Calculated properties

Formula, Symmetry, Case, Method, Result, experimental value
layered perovskite K2SrTa2O7, -, at 9 GPa, LDA, computed smallest direct gap 2.317 eV, -
Rb2Sc2F4Br3Cl, I4mm, -4.5% biaxial strain in the (001) plane, TASK, computed smallest direct gap 4.740 eV, -
AgI, Cmme, -, HSE06+D3(BJ), computed smallest direct gap 3.502 eV, "AgI (wurtzite, P63mc): band gap = 2.8 eV (300 K)"
Cd2STe, "P-4m2, #115", +1.2% uniaxial strain along [100], B3LYP, computed smallest direct gap 1.554 eV, -
CsK4CuO2Se, "P4/mmm, #123", -, PBEsol, computed smallest direct gap 1.178 eV, -
CuSc3N2S2, P-4m2, on the lattice of CuIn3N2S2, HSE06, computed smallest direct gap 1.879 eV, -
NbSbP2O10, "P4mm, #99", +0.8% biaxial strain in the (001) plane, HISS+SOC, computed smallest direct gap 4.223 eV, -
CsNaPdH2, "I4mm, #107", +1.5% biaxial strain in the (001) plane, HSE12s, computed smallest direct gap 1.620 eV, -
Ti3Pt3PbSi2, "Imm2, #44", -, sX-LDA, computed smallest direct gap 1.039 eV, -
InGaS2, "Pmn21, #31", -1.6% uniaxial strain along [010], r2SCAN0, computed smallest direct gap 3.790 eV, -
α-PbO2-type GeO2, "Pbcn, #60", -, PBEsol+D3(BJ), computed smallest direct gap 2.029 eV, "GeO2 (rutile, P42/mnm): band gap = 4.68 eV"
BeAg2SiTe4, "I-4, #82", -, HSE06, computed smallest direct gap 1.834 eV, -
Al2O3, "Cmc21, #36", +2% biaxial strain in the (001) plane, DD-r2SCANH, computed smallest direct gap 8.263 eV, "unstrained Al2O3 (α (sapphire), R-3c): band gap = 8.8 eV"
BaMgO2, "P4/nmm, #129", at 4 GPa, SCAN0, computed smallest direct gap 5.406 eV, -
YAlO3, Pnma, +2.4% uniaxial strain along [100], HSE06, computed smallest direct gap 7.383 eV, -
ScPtP, F-43m, -, sX-LDA, computed smallest direct gap 0.451 eV; hole mass (harmonic mean over directions) 0.118 m_e, -
Zn2BiSbO6, "R-3, #148", -, HSE06, computed smallest direct gap 3.740 eV, -
In3Al2P5, "Imm2, #44", -, sX-LDA, computed smallest direct gap 1.741 eV, "In3Al2P5 (alloy, P63mc): band gap = 2.23 eV (nanostructure, 300 K, photoluminescence)"
KPdO6Br, "P312, #149", -, optB88-vdW, computed smallest direct gap 1.265 eV, -
1T-HfSe2, -, at 1.5 GPa, PBE0, computed smallest direct gap 2.818 eV, "HfSe2 (1T, P-3m1) at ambient pressure: smallest direct gap = 2.02 eV (reflectivity)"
Mo3WO12, "P1, #1", +1.5% biaxial strain in the (001) plane, HISS+SOC, "computed smallest direct gap 3.419 eV; energy relative to the unstrained cell 0.633 meV/atom; mean in-plane stress, positive in tension 0.066 GPa", -
LaAuTe2, "Pnnm, #58", -, evGW0@r2SCAN, computed smallest direct gap 2.111 eV, -
Cs2K2BeSb2, "R-3m, #166", on the lattice of Cs2K2BeAs2, r2SCAN, computed smallest direct gap 1.762 eV, -
In5AlAs6, "Pmm2, #25", -, HSE06, computed smallest direct gap 0.701 eV, -
ScAl4N5, "I-4m2, #119", -0.75% uniaxial strain along [100], HSE06, computed smallest direct gap 3.796 eV, "Sc0.20Al0.80N (wurtzite, P63mc): band gap = 5.4 eV (film, optical absorption)"
ZrSi2O6, "P-31m, #162", -, HSE06, computed smallest direct gap 5.701 eV, -
PbF3, "Fm-3m, #225", on the lattice of SnF3, rSCAN, computed smallest direct gap 2.551 eV, -
Mg2STe, "P3m1, #156", -, r2SCAN, computed smallest direct gap 2.148 eV, -
Mg3V2O8, Cmce, +0.5% biaxial strain in the (001) plane, GAM, computed smallest direct gap 3.118 eV, "unstrained Mg3V2O8 (Cmce): optical gap = 3.85 eV (fundamental absorption boundary, optical absorption)"
SnHf4O9, "C2, #5", -, r2SCAN+rVV10, computed smallest direct gap 3.811 eV, -
Mg2C3, Pnnm, -, HSE06, computed smallest direct gap 3.519 eV, -
Lu2Si2O7, C2/m, -, HISS, computed smallest direct gap 7.466 eV, "optical gap = 7.15 eV (10 K, exciton peak in synchrotron VUV luminescence excitation)"